Simulation summary

DFT-PBE run on Cr3CN2 (space group R-3m) finished: average volume per atom = 8 Å3/atom
rev-vdW-DF2 run on S8O (space group P-1) finished: average volume per atom = 24 Å3/atom [lab value: S8O (Pca21): volume 23.66 Å³/atom (diffraction)]
DFT-r2SCAN run on LiZrTiAs (space group P4/nmm) finished: average volume per atom = 17 Å3/atom
r2SCAN+rVV10 run on Ba8PbGe3 (space group Pm) finished: average volume per atom = 40 Å3/atom
r2SCAN+rVV10 run on NaNb2S4 (space group P3m1) finished: average volume per atom = 19 Å3/atom
DFT-r2SCAN run on VCr4GaGe2 (space group I4/mcm) finished: average volume per atom = 14 Å3/atom
DFT-PBE run on Cs2PtP2 (space group Cmcm) finished: average volume per atom = 33 Å3/atom
r2SCAN+rVV10 run on Cu3VO4 (space group I-42m) finished: average volume per atom = 11 Å3/atom
DFT-r2SCAN run on EuRhH2 (space group P4/mmm) finished: average volume per atom = 12 Å3/atom
DFT-r2SCAN run on K5CuSb2 (space group P6_3/mmc) finished: average volume per atom = 39 Å3/atom
DFT-r2SCAN run on TlSbF6 (space group R-3) finished: average volume per atom = 16 Å3/atom
DFT-PBE run on chromium(II) sulfide (space group P4_2/mmc) finished: average volume per atom = 19 Å3/atom [lab value: CrS (P63/mmc): volume 14.81 Å³/atom (diffraction)]
r2SCAN+U run on AgCoF4 (space group Cmcm) finished: average volume per atom = 15 Å3/atom
DFT-PBEsol run on ScZrN2 (space group P4/mmm) finished: average volume per atom = 11 Å3/atom
DFT-r2SCAN run on MgCr2Te4 (space group Fd-3m) finished: average volume per atom = 28 Å3/atom
DFT-PBE run on TaFeRu2 (space group Fm-3m) finished: average volume per atom = 15 Å3/atom
DFT-r2SCAN run on Cs2NaCu3F12 (space group C2) finished: average volume per atom = 15 Å3/atom
DFT-PBE run on RbLiCrO4 (space group P6_3) finished: average volume per atom = 17 Å3/atom [lab value: volume 16.92 Å³/atom (diffraction)]
DFT-r2SCAN run on Y2CrO6 (space group Ccce) finished: average volume per atom = 13 Å3/atom
DFT-r2SCAN run on LaAcGa2O6 (space group R32) finished: average volume per atom = 12 Å3/atom
r2SCAN+rVV10 run on BaMnZnAs2 (space group P4/nmm) finished: average volume per atom = 23 Å3/atom
vdW-DF2 run on (C4H8O2)(Br2) (space group C2/m) finished: average volume per atom = 12 Å3/atom
r2SCAN+rVV10 run on β-strontium bromide (space group Fm-3m) finished: average volume per atom = 33 Å3/atom [lab value: SrBr2 (P4/n): volume 32.08 Å³/atom (diffraction)]
DFT-r2SCAN run on KCo2S2 (space group I4/mmm) finished: average volume per atom = 18 Å3/atom